DFT results

ordered In0.25Ga0.25Al0.5N (P-42m, No. 111), with +1% equibiaxial strain applied parallel to (001)
functional: PBEsol
theoretical widest gap near the Fermi level: 1.861 eV
theoretical gap between filled and empty levels: 1.861 eV

ordered Hf0.25Ti0.75O2 (C222, No. 21)
functional: mBJ
theoretical widest gap near the Fermi level: 3.283 eV
theoretical gap between filled and empty levels: 3.283 eV

TiSnS3Se (P3m1, No. 156)
functional: PBE0
theoretical widest gap near the Fermi level: 1.151 eV
theoretical gap between filled and empty levels: 1.151 eV

ordered Cd0.5Mg0.5Te (P3m1, No. 156), Br_Te defect (next to 1 Cd and 3 Mg), 1 of 18 replaced
functional: PBE
theoretical widest gap near the Fermi level: 1.161 eV
theoretical gap between filled and empty levels: 0.000 eV

ordered Zn2Sn0.5Si0.5O4 (I-4, No. 82), O_i^{0} defect, cell size N_atoms = 28
functional: HSE06@PBE
theoretical widest gap near the Fermi level: 3.095 eV
theoretical gap between filled and empty levels: 3.095 eV

ordered BiSbSe0.5Te2.5, As_Te defect (next to 1 Bi and 2 Sb) in a sheet, 20% As-doped
functional: SCAN
theoretical widest gap near the Fermi level: 0.760 eV
theoretical gap between filled and empty levels: 0.000 eV

BaZrO3 (Cmmm, No. 65), with +1.2% equibiaxial strain applied parallel to (110)
functional: PBE
theoretical widest gap near the Fermi level: 3.036 eV
theoretical gap between filled and empty levels: 3.036 eV
experiment: unstrained BaZrO3 (cubic perovskite, Pm-3m): band gap = 4.76 eV (UV-visible transmittance)

ordered HfGe0.5Si0.5O4 (I-4m2, No. 119), v_O^{0} defect (next to 1 Si), cell size N_atoms = 36
functional: PBE
theoretical widest gap near the Fermi level: 2.632 eV
theoretical gap between filled and empty levels: 2.632 eV

ScGa2AlN4 (P3m1)
functional: HSE06
theoretical widest gap near the Fermi level: 3.580 eV
theoretical gap between filled and empty levels: 3.580 eV

Hg2ZnTe3 (C2, No. 5)
functional: PBEsol
theoretical widest gap near the Fermi level: 0.276 eV
theoretical gap between filled and empty levels: 0.276 eV

ordered Sn0.25Si0.75C (P3m1, No. 156), Sb_Sn defect, ε_biaxial = -1.5%, strain plane (0001) in the ordered-cell basis, doping level 1/4
functional: PBE
theoretical widest gap near the Fermi level: 0.812 eV
theoretical gap between filled and empty levels: 0.000 eV

bixbyite In2O3, H_i^{0} defect, cell size N_atoms = 40
functional: PBE
theoretical widest gap near the Fermi level: 0.822 eV
theoretical gap between filled and empty levels: 0.000 eV
experiment: undoped In2O3 (Ia-3): optical gap = 3.7 eV

ordered Ge0.4Si0.6 (R3m, No. 160)
functional: PBE
theoretical widest gap near the Fermi level: 0.387 eV
theoretical gap between filled and empty levels: 0.387 eV

MgIr2O4 (Fd-3m, No. 227)
functional: LDA
theoretical widest gap near the Fermi level: 0.986 eV
theoretical gap between filled and empty levels: 0.986 eV

RbLiTa2O6 (Pmm2), F substituting for O (next to 2 Ta), 8.33% F
functional: PBEsol
theoretical widest gap near the Fermi level: 2.048 eV
theoretical gap between filled and empty levels: 0.000 eV

InAlS3 (R3c, No. 161), Al_i^{0} defect, cell size N_atoms = 30
functional: PBEsol
theoretical widest gap near the Fermi level: 0.420 eV
theoretical gap between filled and empty levels: 0.000 eV